DFT results

At the PET-MAD-S 1.6 (machine-learned potential) level, Hg3SSeTe (P3m1) (remark: without LO-TO splitting) shows an ω_max(Γ) of 245 1/cm.

At the PET-OMAD-S (machine-learned potential) level, HfTi3Si4 (P21/m) shows a mean atomic volume of 15 Å³ per atom.

According to EAM (force field), AuPd (R-3m) (-0.5% biaxial strain in the (10-10) plane) has an energy difference ΔE with respect to the unstrained lattice of 0.449 meV per atom and a half-trace of the in-plane stress tensor (compression negative) of -0.903 GPa.

In experiments on Co4N (Pm-3m), the ordered moment is 1.48 μB (film, for Co, 300 K, XMCD). According to WC, Co4N (tetracobalt nitride) (Pm-3m) has a N(E) within ~0.2 eV of EF of 1.329 states/eV per atom, a spin polarisation of the electronic states near the Fermi level of -77.00 % and a maximum local spin moment of 1.874 Bohr magnetons.

According to vdW-DF2, MoTaS2Se2 (P3m1) (remark: doubtful: it includes the strain energy of another functional's geometry) has a formation enthalpy of -0.7 eV per atom.

At the GGA-PBE level, NbHfCN (R3m) shows a mean atomic volume of 12 Å³ per atom.

According to HSE06@PBE, ordered Sr0.5Ca0.5Te (P4/mmm) has a computed Eg of 2.5 eV.

According to GGA-PBE, Mg2SiO4 (Fd-3m) has a CBM effective mass of 0.38 m0.

According to rev-vdW-DF2, ordered W0.5Mo0.5Te2 (P3m1) has a computed Eg of 0.7 eV.

According to PBE+D3(BJ), In3Al2As3Sb2 (R3m) has a formation enthalpy of -0.2 eV per atom.

According to GGA-PBEsol, rock-salt titanium carbide (Fm-3m) (at 6 GPa) (remark: without LO-TO splitting) has an ω_max(Γ) of 563 1/cm.

According to WC, CuNiHf2 (Amm2) has a mean atomic volume of 16 Å³ per atom.

According to revTPSS, ReSn3S6Se2 (P3m1) has a N(E) within ~0.4 eV of EF of 0.263 states/eV per atom.

According to PET-OMat-S (machine-learned potential), Cr2ZrHf2N5 (I4/mmm) (remark: without LO-TO splitting) has an ω_max(Γ) of 612 1/cm.

At the PBE+D3(BJ) level, WSSe (P-3m1) (-0.75% uniaxial strain along [11-20]) shows a mean atomic volume of 19 Å³ per atom.

In experiments on unstrained HfO2 (P21/c), the volume is 11.53 Å³/atom (diffraction). According to MACE-MPA-0 (machine-learned potential), monoclinic HfO2 (P21/c) (-2.25% biaxial strain in the (001) plane) has a mean atomic volume of 11 Å³ per atom.

At the GGA-PBEsol level, NbBiPb2O6 (P4/mmm) shows a density of 9.005 g/cm3, an average nearest-neighbour interatomic distance of 2.224 Å, a unit-cell edge length a of 4.218 Å, a c of 8.418 Å and an average nearest-neighbor distance at the 2-coordinate Nb site of 1.916 Å.

According to GGA-PBEsol, TaAlS4 (Cmmm) has a formation enthalpy of -0.9 eV per atom.

In experiments on unstrained NdTaO4 (C2/c), the volume is 13.12 Å³/atom (diffraction). At the PET-OMat-S (machine-learned potential) level, M′-type neodymium tantalate (+2% biaxial strain in the (010) plane) shows a mean atomic volume of 14 Å³ per atom.

At the PBE+D3(BJ) level, RuSbBr6 (P-31m) shows a N(E) within ~0.2 eV of EF of 0.755 states/eV per atom, a spin polarisation of the electronic states near the Fermi level of -76.67 % and a maximum local spin moment of 0.621 Bohr magnetons.

At the r²SCAN level, AgK5Se3 (P-62m) (+1.5% biaxial strain in the (0001) plane, other dimensions held) shows a computed direct band gap of 1.469 eV.

According to LDA, Sr2HfTiO6 (Amm2) (-0.75% biaxial strain in the (001) plane) has a mean atomic volume of 13 Å³ per atom.

Experimentally, unstrained AgBiSe2 (R-3m) has a = 4.165, c = 19.793 Å (diffraction). Experimentally, unstrained AgBiSe2 (room-temperature phase, hexagonal, P-3m1) has a density of 7.94 g/cm³ (298 K, X-ray). According to GGA-PBE, rhombohedral AgBiSe2 (R-3m) (+1.6% biaxial strain in the (10-10) plane) has a unit-cell edge length a of 4.165 Å, a c of 20.16 Å, a density of 7.693 g/cm3, an average nearest-neighbour interatomic distance of 2.892 Å, a shortest Se nearest-neighbour distance of 2.861 Å and a d_max from Se to its first coordination shell of 2.997 Å.

At the GFN1-xTB (tight binding) level, wurtzite gallium phosphide (+3.6% shear strain between [11-20] and [0001]) shows an energy difference ΔE with respect to the unstrained lattice of 2.894 meV per atom and a tangential stress of 1.151 GPa.